First-principles data

[DFT (PBEsol)] rhombohedral ordered CdS0.5Se0.5 (R3m, no. 160): length of lattice vector a = 4.212 Å, lattice parameter c = 20.68 Å, density = 5.266 g cm⁻³, avg. NN distance rNN = 2.553 Å, shortest S–X distance (X in the first shell) = 2.524 Å, distance from S to its farthest first-shell neighbor = 2.552 Å
[DFT (PBEsol)] monoclinic ordered Al0.625In0.375P0.25As0.25Sb0.5 (Cm, no. 8): shortest In–X distance (X in the first shell) = 2.549 Å, distance from In to its farthest first-shell neighbor = 2.770 Å
[r2SCAN meta-GGA] In2AsSb (P-4m2): DOS within ~0.2 eV of EF = 0.397 states/eV per atom, Fermi velocity averaged over the Fermi surface = 9.979 10⁵ m/s
[optB88-vdW] InNbP2I2 (P2/m), at 1.5 GPa: DOS within ~0.2 eV of EF = 0.516 states/eV per atom
[r2SCAN meta-GGA] LiAlO2 (P63/mmc): volume per atom = 9.7 Å3/atom [measured: LiAlO2 (P41212): volume = 10.52 Å³/atom (diffraction)]
[DFT (PBE)] cubic Pt (Im-3m, no. 229): DOS within ~0.2 eV of EF = 0.995 states/eV per atom, Fermi velocity averaged over the Fermi surface = 6.679 10⁵ m/s
[PBE0@PBE] In3BN4 (P3m1): calculated E_gap = 1.67 eV
[DFT (PBE)] tetragonal BaSrHfSnO6 (I-4, no. 82): enthalpy of formation = -2.81 eV atom⁻¹